Computed values

the Cr-Co compound CrCo2 in Pnma was studied in HSE06 hybrid DFT, where its calculated energy gap equals 0.00 eV.
Within DFT (PBEsol), Hg2Mg4S5Se in P3m1 is found to have a calculated energy gap of 0.38 eV.
the nickel gold selenide Ni3AuSe in Pm-3m was studied in r²SCAN+rVV10, where its calculated energy gap equals 0.00 eV.
Within r²SCANh, the radium platinum chloride RaPtCl6 in R-3m is found to have a calculated energy gap of 2.62 eV.
Within HSE06 hybrid DFT, La3AsOS2 in C2/m is found to have a calculated energy gap of 0.90 eV.
Ga3N2As in R3 (constrained to the Ga3N2P lattice) was studied in r2SCAN meta-GGA (remark: doubtful: the gap is so narrow that the bands may be crossed or inverted), where its calculated energy gap equals 0.11 eV.
Within DFT (PBEsol), the tin sulfide SnS in P2_1/m (+2% equibiaxial strain in (001)) is found to have a calculated energy gap of 0.57 eV. In experiments on unstrained SnS (α, herzenbergite), the band gap is 1.1 eV (bulk).
Within DFT-LDA, CrCa2O3I in P4/nmm (constrained to the Ca2CrO3Br lattice) is found to have a calculated energy gap of 0.00 eV.
the silver zinc gallium sulfide AgZn2GaS4 in Aem2 was studied in r2SCAN meta-GGA, where its calculated energy gap equals 1.22 eV.
MnAsS4 in C2/m (up-up-down magnetic order) was studied in HSE06 hybrid DFT, where its calculated energy gap equals 0.00 eV.
Hg2Pb3S3Se2 in Imm2 was studied in HSE06 hybrid DFT, where its calculated energy gap equals 0.00 eV.
GaAsS4 in I-4 (constrained to the InAsS4 lattice) was studied in HSE06 hybrid DFT, where its calculated energy gap equals 3.23 eV.
the Ti-Ru compound Ti2Ru7 in Fmmm ([001] axis strained by +1.5%, remaining dimensions unchanged) was studied in HSE12s, where its calculated energy gap equals 0.00 eV.
hexagonal InN (shear strain of +1.12% between the [1-100] and [11-20] directions) was studied in B3LYP, where its calculated energy gap equals 0.93 eV. In experiments on unstrained InN (wurtzite, P63mc), the band gap is 0.7 eV (298 K, approximate).
In4Ga2P5As in P3m1 was studied in evGW@r²SCAN, where its calculated energy gap equals 1.06 eV.
Se in C2/c ((001) biaxial strain, ε_∥ = +1%, ε_⊥ = 0) was studied in LC-ωPBE, where its calculated energy gap equals 6.77 eV. As measured, unstrained Se (grey selenium) has a band gap of 1.8 eV (300 K).
Within N12-SX, the Sr-Ag-Al-Ga compound SrAgAl3Ga3 in P4mm is found to have a calculated energy gap of 0.00 eV.
Within LAK, La4PTe2Se in P2/m is found to have a calculated energy gap of 0.00 eV.
Within HSE06 hybrid DFT, Zr3SSe2Te3 in P3m1 is found to have a calculated energy gap of 0.00 eV.
Ga3Rh3Fe3Ti2Hf in Imm2 (constrained to the HfTi2Fe3Co3Ga3 lattice) was studied in HSE06 hybrid DFT (remark: doubtful), where its calculated energy gap equals 0.86 eV.
Within GW (G0W0 from HSE06), the lithium silver chromium oxide LiAgCrO4 in I-4 (+2.4% axial strain in the [001] direction) is found to have a calculated energy gap of 4.67 eV.
ordered CuIn0.5Ga0.5S2 in I-42m (under 3 GPa pressure) was studied in DFT-LDA, where its calculated energy gap equals 0.29 eV.
Ag2GeS3 in Cc (-3% equibiaxial strain in (001)) was studied in HSE06 hybrid DFT, where its calculated energy gap equals 1.29 eV. In the lab, Ag2GeS3 (Cmc21) shows an optical gap of 2.04 eV (extrapolated as for an indirect gap, at an unstated temperature, by diffuse reflectance, on a polycrystalline sample).
Mg4BC in P-3m1 (P-3m1 chemical order, 100% hetero-pairs) was studied in HSE12s, where its calculated energy gap equals 0.00 eV.
C4H6Se in C2/c was studied in DD-RSH-CAM, where its calculated energy gap equals 4.25 eV.
Within HSE06 hybrid DFT, cinnabar CdTe (remark: doubtful) is found to have a calculated energy gap of 0.85 eV. As measured, CdTe (zinc blende, F-43m) has a band gap of 1.5 eV.
MnBO3 in R-3c (constrained to the YbBO3 lattice) was studied in r2SCAN meta-GGA, where its calculated energy gap equals 0.00 eV.
Within DFT-LDA, CsK2RhO2 in I4/mmm (+3% biaxial strain in the (001) plane) is found to have a calculated energy gap of 0.64 eV.
Within OFR2, the calcium iridium indium germanide Ca2Ir4InGe3 in P-4m2 (-2.4% axial strain in the [001] direction) is found to have a calculated energy gap of 0.00 eV.
Within r2SCAN meta-GGA, Sc3AlSe3S3 in R3 is found to have a calculated energy gap of 1.55 eV.
Within rSCAN, the Fe-Rh-Al compound FeRh2Al3 in P4/mmm is found to have a calculated energy gap of 0.00 eV.
Within N12-SX, C5H4N2O3Se2 in P-1 is found to have a calculated energy gap of 2.97 eV.